Computed values

compound & space group & system & observed & functional & remark & result \\
\hline
V$_{2}$O$_{5}$ & No. 62 & - & V2O5 (Pmmn): smallest direct gap = 2.3 eV (powder, diffuse reflectance) & optB88-vdW & - & calculated lowest direct band-gap energy E$_{dir}$ 2.057 eV \\
C$_{17}$H$_{15}$AsO$_{4}$ & No. 1 & - & - & r2SCAN0 & - & calculated lowest direct band-gap energy E$_{dir}$ 4.917 eV \\
K2CdH4 & I4/mmm & - & - & DFT-PBEsol & - & mean atomic volume 16.0 Å³ per atom \\
Sr$_{3}$GeH$_{2}$ & No. 63 & - & - & DFT-r2SCAN & - & conduction-band effective mass 0.25 m_e \\
VPt$_{3}$ & No. 221 & - & - & DFT-r2SCAN & doubtful & Fermi-surface average of v$_{F}$ 2.949 10⁵ m/s \\
Sc$_{3}$VO$_{6}$ & No. 146 & - & - & DFT-PBEsol & - & magnetic moment 0.20 Bohr magnetons per atom \\
AgAuIn$_{2}$Te$_{4}$ & No. 121 & - & - & DFT-PBEsol & - & calculated band gap 0.00 eV \\
ZrCoGa$_{2}$ & No. 63 & - & - & DFT-HSE06 & - & average DOS within approximately ±0.2 eV of the Fermi level 0.364 states/eV per atom; arithmetic mean of the Voigt and Reuss shear moduli 78.08 GPa; Hill Young's modulus E$_{H}$ 199.7 GPa; ν (Hill average) 0.279; v$_{L}$ (polycrystal) 5.665 km s⁻¹; shear sound speed (polycrystalline) 3.136 km s⁻¹ \\
Pb$_{2}$Cd$_{3}$SnTe$_{6}$ & No. 156 & - & - & DFT-r2SCAN & - & spectral reflectance at 589 nm 55.76 %; n(589 nm) 5.181; n(193 nm) 1.435; absorption index k at 193 nm 1.619 \\
Ti$_{4}$CdC$_{3}$ & No. 194 & - & - & PET-OMAD-S (machine-learned potential) & - & lowest optical-branch frequency at the BZ center (negative for an imaginary mode) 38.77 1/cm \\
Cu2Ga2SeTe3 & Amm2 & - & - & DFT-r2SCAN & - & average DOS within approximately ±0.4 eV of the Fermi level 0.181 states/eV per atom; energy relative to the C2 ordering 67.74 meV atom⁻¹ \\
Cs$_{5}$AuO$_{2}$Te & No. 123 & uniaxial strain ε = -1.5% along [001] & - & SCAN+rVV10 & - & strong-absorption onset (α = 10 μm⁻¹) 2.611 eV; spectral reflectance at 589 nm 13.54 %; n(589 nm) 2.164; absorption index k at 589 nm 0.014; n(193 nm) 1.475; absorption index k at 193 nm 0.990 \\